Formula & Space group & Case & Functional & Remark & Result & lab value \\
\hline
LiTaO3 & Cmcm & (010) surface, 11.3 Å film & PBE & - & surface energy per unit area 3.05 J/m^2 & - \\
CdCl2 & R-3m & sheet, 2 layers & HSE06 & - & VBM depth below vacuum 8.88 eV & - \\
HfSSe & P3m1, no. 156 & 2D slab, number of layers: 3 & HSE06@PBE & - & VBM depth below vacuum 6.15 eV & - \\
AgCa & - & (001)-oriented film, about 14 Å thick, with gallium in place of the outermost silver & PBEsol & - & WF 3.23 eV & - \\
ordered MoS₁.₅Te₀.₅ & P-6m2, no. 187 & point defect As_Te, 1 of 6 replaced & PBE+D3(BJ) & - & unit cell dimension a 3.204 Å; unit-cell edge length c 25.04 Å; average distance from the impurity site to the 3 nearest atoms 2.556 Å; volume change per atom -1.288 % & - \\
(11-20) CeO₃Sr surface & P3m1, no. 156 & slab thickness = 3.9 Å & HSE06 & - & EA 1.66 eV & - \\
(010) Cd₂Pb₃Se₅ surface & C2/m, no. 12 & slab thickness = 9.0 Å & LDA & - & VBM depth below vacuum 4.91 eV & - \\
(110) GeMoSi surface & I4mm, no. 107 & slab thickness = 4.6 Å & PBEsol & - & WF 4.31 eV & - \\
ordered Hf₀.₅Zr₀.₅O₂ & Pc, no. 7 & - & r2SCAN & doubtful: it includes the strain energy of another functional's geometry & formation enthalpy -3.86 eV/atom & - \\
Ni₃Pd & P2₁/m, no. 11 & - & MEAM (force field) & - & Hill shear modulus 73.66 GPa; E_Hill 195.4 GPa & - \\
AlAsGa₂P₂ & Imm2, no. 44 & point defect N_P (next to 2 Al and 2 Ga), 1 of 10 replaced & MACE-MPA-0 (machine-learned potential) & - & substitutional energy 0.35 eV & - \\
(11-20) C₂SiZr surface & P6₃mc, no. 186 & slab thickness = 5.0 Å & PBE & - & VBM depth below vacuum 3.74 eV & - \\
CrSBr & Pmmn & - & rev-vdW-DF2 & - & volume 22.0 Å^3/atom & - \\
(100) NbSi₂Ti surface & Immm, no. 71 & slab thickness = 7.2 Å & PBEsol & doubtful: it includes the strain energy of another functional's geometry & surface energy per unit area 2.19 J/m^2 & - \\
(001) tetragonal C₂La surface & I4/mmm, no. 139 & slab thickness = 13.1 Å & LDA & - & density of electronic states g(E) within roughly 0.2 eV on either side of the Fermi level 0.312 states/eV per atom & - \\
Si4CGe3 & R3m & P substituting for Si (next to 1 C), 1 in 16 & AM05 & doubtful: it includes the strain energy of another functional's geometry & substitutional energy -0.04 eV & - \\
(110) double perovskite Ba₂O₆TaY surface & Fm-3m, no. 225 & slab thickness = 6.0 Å & r2SCAN & - & EA 2.51 eV & - \\
sulvanite-type Cu₃S₄Ta & - & point defect P_S, 1 of 16 replaced & PBEsol & - & unit cell dimension a 5.419 Å; average distance from the impurity site to the 4 nearest atoms 2.320 Å; volume change per atom 0.213 % & - \\
HfN₆Nb₃Ta₂ & Pm, no. 6 & neutral point defect Ta_Nb (site 2 of 3), supercell size: 24 atoms, reference: pure elements & r2SCAN & doubtful: it includes the strain energy of another functional's geometry & E_f 0.11 eV & - \\
Ga3AlN3As & P3m1 & C substituting for N (site 3 of 3), 1 in 12 & LDA & doubtful & density of electronic states g(E) within roughly 0.4 eV on either side of the Fermi level 0.087 states/eV per atom & - \\
(100) ordered In₀.₅Ga₀.₅S surface & Pmn2₁, no. 31 & slab thickness = 7.6 Å & PBEsol & - & surface energy per unit area 0.47 J/m^2 & - \\
Ti3Ta2NbC6 & C2/m & (100) surface, 4.7 Å film & PBE & - & WF 4.02 eV & - \\
GeIn₂O₇Si & Cm, no. 8 & point defect N_O (site 3 of 5), 1 of 21 replaced & LDA & doubtful: it includes the strain energy of another functional's geometry & substitutional energy 4.97 eV & - \\
B₃N₂P & P3m1, no. 156 & - & PBE & - & density of electronic states g(E) within roughly 0.4 eV on either side of the Fermi level 0.029 states/eV per atom & - \\
2H-S₂Ta & - & 2D slab, 1-layer slab & r2SCAN+D3(BJ)-ATM & - & WF 6.06 eV & S2Ta (P63/mmc): work function = 5.6 eV \\
rock-salt HfN & Fm-3m & - & LDA & - & density of electronic states g(E) within roughly 0.4 eV on either side of the Fermi level 0.288 states/eV per atom & - \\
AgFeGa₄Se₈ & C2, no. 5 & neutral point defect Feᵢ, supercell of 28 atoms & PBE & - & density of electronic states g(E) within roughly 0.4 eV on either side of the Fermi level 0.297 states/eV per atom; spin polarization near the Fermi level -64.63 %; net spin magnetisation per cell 11.99 μB; largest local magnetic moment (spin contribution) 3.133 μB & - \\
(0001) corundum-type In₂O₃ surface & - & slab thickness = 9.8 Å & PBE+D3 & - & EA 5.07 eV & In2O3 (Ia-3): electron affinity = 4.5 eV \\
(11-20) EuGdO₂ surface & R3m, no. 160 & slab thickness = 7.7 Å & PBE & - & surface energy per unit area 0.49 J/m^2 & - \\
(100) AlGa₂P₃ surface & Imm2, no. 44 & slab thickness = 7.7 Å & PBE & - & EA 4.13 eV & - \\
LaScTa2O8 & Cm & - & PBE0 & - & calculated largest eigenvalue gap in the neighborhood of the Fermi level 5.681 eV; calculated electronic gap between occupied and empty levels 5.681 eV & - \\
Bi₃Ge₄SbSe₁₀ & Pm, no. 6 & - & HSE06 & doubtful: it includes the strain energy of another functional's geometry & alloy formation enthalpy from the Cm parent compounds Ge₂Sb₂Se₅ and Ge₂Bi₂Se₅ 1.981 meV atom⁻¹ & - \\